Calculated properties

| Crystal | Symmetry | Case | Functional | Remark | Result | measured |
|---|---|---|---|---|---|---|
| MnO2 | P42nm | - | revPBE | - | largest spin moment on one atom 2.490 μB | MnO2 (rutile, P42/mnm): ordered moment = 2.34 μB (for Mn, neutron scattering) |
| trigonal Ge$_2$VBiS$_5$ | P3m1 | external pressure of 6 GPa | HSEsol | - | largest spin moment on one atom 1.799 μB | - |
| NdGa3 | Pm-3m | -0.8% biaxial strain in the (001) plane | PBEsol | doubtful: differences from other cells or methods may come from unequal k-meshes, smearings or other settings | largest spin moment on one atom 3.167 μB | - |
| tetragonal BaMnAsBi | I4/mmm | - | HSEsol | - | largest spin moment on one atom 4.232 μB | - |
| orthorhombic Ca$_3$Cu$_2$NiSn$_3$ | Imm2 | - | PBE | - | largest spin moment on one atom 0.000 μB | - |
| NbMo2ReS8 | P3m1, #156 | - | LDA | doubtful | largest spin moment on one atom 0.001 μB | - |
| cubic Rb$_2$MnF$_6$ | - | ε$_{biax}$ = +1.6% in the (111) plane, all other strains zero | r²SCAN | - | largest spin moment on one atom 2.791 μB | - |
| Sr3TiCr2O9 | P-3m1 | - | PBE+U | - | largest spin moment on one atom 2.840 μB | - |
| monoclinic Hf$_2$TiVO$_8$ | Cm | - | PBEsol | - | largest spin moment on one atom 0.926 μB | - |
| rhombohedral KMn$_8$O$_{13}$ | R-3 | - | PBE+U | - | largest spin moment on one atom 4.040 μB | - |
| orthorhombic CsNaMnO$_3$ | Cmcm | - | r²SCAN | - | largest spin moment on one atom 2.730 μB | - |
| MnNiF4 | Cmmm | -0.8% uniaxial strain along [100] | PBEsol | - | largest spin moment on one atom 4.330 μB; energy relative to the unstrained cell 0.498 meV/atom; uniaxial stress, positive in tension -1.249 GPa | - |
| orthorhombic ScNi$_2$Cu$_4$ | Pnma | - | PBE | - | largest spin moment on one atom 0.000 μB | - |
| orthorhombic MnNiZn$_2$Te$_4$ | Pmm2 | +1% equibiaxial strain in (001) | PBE | doubtful | largest spin moment on one atom 4.041 μB; energy relative to the unstrained cell 0.680 meV/atom; mean in-plane stress, positive in tension 0.430 GPa | - |
| orthorhombic Ba$_2$CrO$_4$ | Pnma | - | PBE+U | - | largest spin moment on one atom 1.950 μB | - |
| LiMnIrO4 | Imma | - | r²SCAN | - | largest spin moment on one atom 3.810 μB | - |
| Cs4CdNi3F12 | R-3m | - | HSE03 | - | largest spin moment on one atom 1.782 μB | - |
| rhombohedral K$_2$B$_2$MnO$_6$ | R-3m | - | PBE+U | - | largest spin moment on one atom 3.060 μB | - |
| HfTiNb2O8 | C222 | - | r²SCAN | - | largest spin moment on one atom 0.544 μB | - |
| orthorhombic CuSn$_3$O$_4$ | Fmm2 | - | r2SCAN+rVV10 | - | largest spin moment on one atom 0.570 μB | - |
| tetragonal TlCo$_6$InO$_8$ | I4/m | - | r²SCAN | - | largest spin moment on one atom 2.510 μB | - |
| monoclinic EuZnAlP$_2$ | Cm | - | PBEsol | - | largest spin moment on one atom 6.709 μB | - |
| B2 HfCo | Pm-3m | at 4 GPa | PBEsol | not the ground state; doubtful | largest spin moment on one atom 0.659 μB; Drude plasma energy (mean over directions) 5.894 eV | - |
| monoclinic Li$_6$MnNi$_2$O$_6$ | C2/c | - | PBE+U | - | largest spin moment on one atom 4.580 μB | - |